Computed values

r²SCAN run on triclinic KGeNbO5 in P-1, no. 2 finished: bulk modulus K = 68 GPa
r²SCAN run on triclinic Bi8O13 in P1, no. 1 finished: bulk modulus K = 52 GPa
r²SCAN+rVV10 run on β-Sn in I41/amd finished: volume per atom = 27.1 Å3/atom; vs experimental value: volume 27.05 Å³/atom (diffraction)
r²SCAN+rVV10 run on monoclinic InHg2CuSe4 in Cm, no. 8, neutral missing copper atom (V_Cu), Cu-rich finished: defect formation energy = 0.56 eV
r²SCAN+rVV10 run on tetragonal MgCs2SiTe4 in I-42m, no. 121 finished: total magnetic moment per atom = 0.00 μ_B/atom
r²SCAN run on monoclinic Al2MgCaLi2N4 in P21/c, no. 14 finished: volume per atom = 11.1 Å3/atom
r²SCAN run on cubic SnZrNi2 in Fm-3m, no. 225 finished: average vacancy-set energy = 0.37 eV
rev-vdW-DF2 run on orthorhombic ScOI in Pmmn, no. 59 finished: total magnetic moment per atom = 0.00 μ_B/atom
HSE run on triclinic BiTa6O30As5 in P1, no. 1 finished: theoretical band gap including spin-orbit coupling = 3.15 eV
r²SCAN run on orthorhombic W2UK2O10 in Pnma, no. 62 finished: formation energy from the elements = -2.65 eV atom⁻¹
r²SCAN+rVV10 run on Sr2Mg12Mn4Rh9Pd8 in P-3m1 finished: formation energy from the elements = -0.53 eV atom⁻¹
r²SCAN+rVV10 run on orthorhombic Ti16CsSb18(010) surface in Pmm2, no. 25 finished: γ_surf = 0.26 J m-2